First-principles data

- Zr$_2$PtPdAl$_2$ intermetallic (#187): TM D(E) averaged from about 0.4 eV below to about 0.4 eV above E$_F$ 0.647 states/eV per atom
- TaWCr2 (P4/mmm), neutral Ta vacancy, 32-atom cell: PBEsol D(E) averaged from about 0.4 eV below to about 0.4 eV above E$_F$ 0.847 states/eV per atom
- BaIr$_2$PdGa$_4$ intermetallic (#166), neutral Va$_{\mathrm{Ga}}$ (10-fold site), 32-atom cell: HSE06 D(E) averaged from about 0.4 eV below to about 0.4 eV above E$_F$ 0.315 states/eV per atom
- Pd$_{13}$Tl$_9$ intermetallic (#164), neutral Va$_{\mathrm{Tl}}$ (site 2 of 3), 44-atom cell: HSE06 D(E) averaged from about 0.4 eV below to about 0.4 eV above E$_F$ 0.309 states/eV per atom
- Rh$_{10}$GeAs$_4$ (#12): r2SCAN D(E) averaged from about 0.4 eV below to about 0.4 eV above E$_F$ 0.419 states/eV per atom
- MnO2 (Pnnm), neutral O vacancy, 24-atom cell: PBEsol D(E) averaged from about 0.4 eV below to about 0.4 eV above E$_F$ 0.331 states/eV per atom, spin polarisation near the Fermi level -2.17 %, total magnetization of the cell 0.163 μB, largest on-site spin moment 2.749 μB
- barium tungsten oxide BaW$_4$O$_{12}$ (#229), Sn$_{\mathrm{W}}$, 1 in 8: OFR2 D(E) averaged from about 0.4 eV below to about 0.4 eV above E$_F$ 0.090 states/eV per atom
- 6H-perovskite Ba$_3$LaRu$_2$O$_9$: PBEsol D(E) averaged from about 0.4 eV below to about 0.4 eV above E$_F$ 0.379 states/eV per atom, spin polarisation near the Fermi level -50.42 %, largest on-site spin moment 0.802 μB; vs experiment: ordered moment 1.4 μB (6-layer polytype, for Ru, 1.6 K, neutron powder diffraction)
- ordered NbWS$_{0.5}$Te$_{3.5}$ (#156), Sb$_{\mathrm{S}}$, 1 in 4: vdW-DF2 D(E) averaged from about 0.4 eV below to about 0.4 eV above E$_F$ 0.536 states/eV per atom
- Sr$_2$Zn$_3$InAl$_4$ intermetallic (#21): BEEF-vdW D(E) averaged from about 0.4 eV below to about 0.4 eV above E$_F$ 0.330 states/eV per atom
- hafnium tantalum tin sulfide HfTaSnS$_6$ (#156), I$_{\mathrm{S}}$ (site 3 of 6), 1 in 24: rVV10 D(E) averaged from about 0.4 eV below to about 0.4 eV above E$_F$ 0.360 states/eV per atom
- Ta2AlC MAX phase (P63/mmc), Sc substituting for Ta, 1 in 16: r2SCAN D(E) averaged from about 0.4 eV below to about 0.4 eV above E$_F$ 0.280 states/eV per atom
- tantalum tungsten silicide Ta$_2$WSi$_2$ (#127): HSE12s D(E) averaged from about 0.4 eV below to about 0.4 eV above E$_F$ 0.433 states/eV per atom
- LaFeAl4 (Pmma): AM05 D(E) averaged from about 0.4 eV below to about 0.4 eV above E$_F$ 0.608 states/eV per atom
- VMo$_2$ intermetallic (#139), neutral C$_{\mathrm{i}}$, 27-atom cell: r2SCAN D(E) averaged from about 0.4 eV below to about 0.4 eV above E$_F$ 0.527 states/eV per atom
- InCr4NiSe8 (I-4m2), I substituting for Se (next to 3 Cr and 1 Ni), 1 in 16: OFR2 (remark: doubtful) D(E) averaged from about 0.4 eV below to about 0.4 eV above E$_F$ 0.343 states/eV per atom, spin polarisation near the Fermi level 74.13 %, total magnetization of the cell 22.89 μB, largest on-site spin moment 3.071 μB